Formula, Symmetry, Case, lab value, Method, Remark, Result
ordered AlAs0.25Sb0.75, Cmmm, at p = 4 GPa, -, DFT (r2SCAN), -, D(E) averaged from about 0.2 eV below to about 0.2 eV above EF 0.412 states/eV per atom
ordered W0.5Mo0.5Te2, C2/m, +0.75% strain applied along the [010] axis, -, rev-vdW-DF2, -, a 28.77 angstrom; length of lattice vector b 3.562 angstrom; c 6.116 angstrom; calculated density 8.568 g/cm³; mean NN distance 2.732 angstrom; smallest first-neighbour distance of tungsten 2.732 angstrom
InSb-I, -, -0.5% strain applied along the [111] axis, "unstrained InSb (zincblende, F-43m): highest zone-centre phonon = 179.6 cm⁻¹ (300 K, polarized micro-Raman)", PET-MAD-S 1.6 (machine-learned potential), without LO-TO splitting, ω_max(Γ) 176 1/cm
chalcopyrite AgGaSe2, I-42d, +0.8% uniaxial strain along [100], unstrained AgGaSe2 (I-42d): band gap = 1.83 eV, DFT (PBEsol), -, computed electronic band gap 0.19 eV